MgCd2HgSe4 (P3m1)
functional: HSE06
computed band gap Eg: 1.18 eV

Bi2TeO6 (No. 68)
functional: evGW@r²SCAN
computed band gap Eg: 3.25 eV

kesterite-type copper zinc germanium sulfide, (110) plane strained biaxially by -3%
functional: HSE06
computed band gap Eg: 2.08 eV
expt.: unstrained Cu2ZnGeS4 (I-4): band gap = 2.25 eV (single crystal, spectroscopic ellipsometry at room temperature)

TaRh2 (Cmcm), -2.4% biaxial strain in the (010) plane
functional: r²SCAN
computed band gap Eg: 0.00 eV

BaMgS2 (Cmcm)
functional: r²SCAN
computed band gap Eg: 2.72 eV

HfPdGe (P-6m2)
functional: SCAN+rVV10
computed band gap Eg: 0.00 eV

chalcopyrite silver gallium telluride, +3% (110) biaxial strain, out-of-plane dimension fixed
functional: PBEsol
computed band gap Eg: 0.15 eV
expt.: unstrained AgGaTe2 (chalcopyrite, I-42d): band gap = 1.32 eV (direct)

Ga2TeSe (R3m), +3% biaxial strain in the (0001) plane
functional: HSE03
computed band gap Eg: 0.68 eV
expt.: GaTe0.5Se0.5 (alloy, monoclinic, C2/m): band gap = 1.8 eV (nanostructure, photoluminescence)